Simulation summary

MgZnCl4 (I41cd, tetragonal) by r2SCAN meta-GGA → atomic volume 27.6 A^3/atom
Hf3TiNi4Ge4 (I-42m, tetragonal) by r2SCAN meta-GGA → atomic volume 16.0 A^3/atom
purple plague (AuAl2) by r2SCAN meta-GGA → atomic volume 18.1 A^3/atom; vs measured: volume 18.00 Å³/atom (diffraction)
SbSiTe3 (R-3, rhombohedral) by r2SCAN+rVV10 → atomic volume 32.4 A^3/atom
Sc2VB4N (R-3m) by r2SCAN meta-GGA → atomic volume 9.4 A^3/atom
K5CuO2(O2) (Cccm, orthorhombic) by r2SCAN+U → atomic volume 19.9 A^3/atom
cubic VFeSb by r2SCAN meta-GGA → atomic volume 15.9 A^3/atom
CaTa3ON5 (Iba2, orthorhombic) by HSE06 hybrid DFT → atomic volume 12.3 A^3/atom
Ra3TeO6 (P21/c, monoclinic) by r2SCAN meta-GGA → atomic volume 17.8 A^3/atom
Cs3Cu2NbTe4I2 (I-42m) by r2SCAN meta-GGA → atomic volume 48.5 A^3/atom
AuAlSnTe4 (I-4) by HSE06+D3 → atomic volume 30.7 A^3/atom
KInSb3P (P21/m, monoclinic) by r2SCAN meta-GGA → atomic volume 33.0 A^3/atom
Y2NiS (Cmcm, orthorhombic) by r2SCAN meta-GGA → atomic volume 20.9 A^3/atom
monoclinic strontium orthosilicate by r2SCAN meta-GGA → atomic volume 14.0 A^3/atom
Mg4Ti2Ta3N9 (C2/m, monoclinic) by r2SCAN meta-GGA → atomic volume 10.1 A^3/atom
CuBe2BS4 (Pmn21) by r2SCAN+rVV10 → atomic volume 14.2 A^3/atom